CrCo5 in P4/mmm
functional: r2SCAN+rVV10
net moment: 1.44 μB per atom

Sr2SnO4 in Cmce
functional: DD-r2SCANH
calculated band gap: 5.99 eV
experiment: optical gap 4.6 eV (roughly, at an unstated temperature, by optical absorption)

In2Al4Se5S in Cm
functional: HSE06+D3(BJ)
calculated band gap: 2.07 eV

Ag2CuAsS4 in I-4
functional: GGA-PBEsol
energy of formation: -0.14 eV per atom

BaCu2Te2 in I4/mmm
functional: GGA-PBEsol
volume: 24.7 Å³ per atom

TiHf2Nb3C3 in R3
functional: r²SCAN
calculated band gap: 0.00 eV

SrSnCl6 in Fm-3m
functional: r²SCAN
mean electron mass: 0.50 electron masses

PtNi3 in R-3m
functional: GGA-PBEsol
volume: 11.9 Å³ per atom